{"compound": "monoclinic AgP₂(001)", "space_group": "P2₁/c", "system": "d_slab = 10.9 Å", "method": "HSE06@PBE", "remark": "doubtful: the step to a band edge, which was taken from another method's bands, may not hold here", "theoretical band-gap energy [eV]": 0.4}
{"compound": "TaW", "space_group": "Cmmm", "system": "(100) surface, 8.1 Å film", "method": "DFT-PBE", "theoretical band-gap energy [eV]": 0.0}
{"compound": "cubic Ca₃MgF₈", "space_group": "Pm3̄m", "method": "DFT-PBE", "theoretical band-gap energy [eV]": 6.5}
{"compound": "rhombohedral K₄PtNi(112̄0)", "space_group": "R3̄m", "system": "d_slab = 10.7 Å", "method": "DFT-PBEsol", "theoretical band-gap energy [eV]": 0.0}
{"compound": "Pb2SSe", "space_group": "R-3m", "system": "(11-20) surface, 8.5 Å film", "method": "DFT-PBE", "theoretical band-gap energy [eV]": 1.2, "experiment": "bulk PbS0.5Se0.5 (alloy, Fm-3m): band gap 0.33 eV (300 K)"}
{"compound": "GaAlN2", "space_group": "P4/mmm", "system": "(110) surface, 8.3 Å film", "method": "DFT-PBE", "theoretical band-gap energy [eV]": 1.0}
{"compound": "tetragonal Al₂SbAs", "space_group": "P4̄m2", "method": "DFT-PBEsol", "theoretical band-gap energy [eV]": 0.6}
{"compound": "orthorhombic LiAg₃Pd₂H₄(010)", "space_group": "Amm2", "system": "d_slab = 4.6 Å", "method": "DFT-r2SCAN", "theoretical band-gap energy [eV]": 0.0}
{"compound": "4H hexagonal Ag(0001)", "system": "d_slab = 7.2 Å", "method": "RPBE", "theoretical band-gap energy [eV]": 0.0, "experiment": "bulk Ag (Fm-3m): band gap 0 eV (a metal, no gap)"}
{"compound": "CdZnSe2", "space_group": "P3m1", "system": "(11-20) surface, 4.1 Å film", "method": "DFT (LDA)", "theoretical band-gap energy [eV]": 2.5, "experiment": "bulk CdZnSe2 (alloy, F-43m): band gap 2.1 eV (experimental value quoted from Adachi's 2009 compilation)"}
{"compound": "rhombohedral RhCo(101̄1)", "space_group": "R3̄m", "system": "d_slab = 6.7 Å", "method": "DFT-PBEsol", "theoretical band-gap energy [eV]": 0.0}
{"compound": "cubic Cs₃SF", "space_group": "Pm3̄m", "method": "r²SCAN+D4", "theoretical band-gap energy [eV]": 2.7}
{"compound": "orthorhombic SnSiO₄", "space_group": "C222₁", "method": "PBE0", "theoretical band-gap energy [eV]": 5.6}
{"compound": "Rh", "system": "(110) film, about 8 Å thick, with Fe for the outermost Rh", "method": "DFT-PBEsol", "theoretical band-gap energy [eV]": 0.0}
{"compound": "monoclinic Bi₃SbSe₂Te₄", "space_group": "Cm", "method": "GLLB-SC", "theoretical band-gap energy [eV]": 0.7}
{"compound": "orthorhombic SiGe", "space_group": "Pmma", "method": "HSE06@PBE", "theoretical band-gap energy [eV]": 0.9, "experiment": "Si0.5Ge0.5 (alloy, amorphous): optical gap 1.43 eV (film, hydrogenated a-Si,Ge:H, about 50 at.% Ge, magnetron sputtered, Tauc plot)"}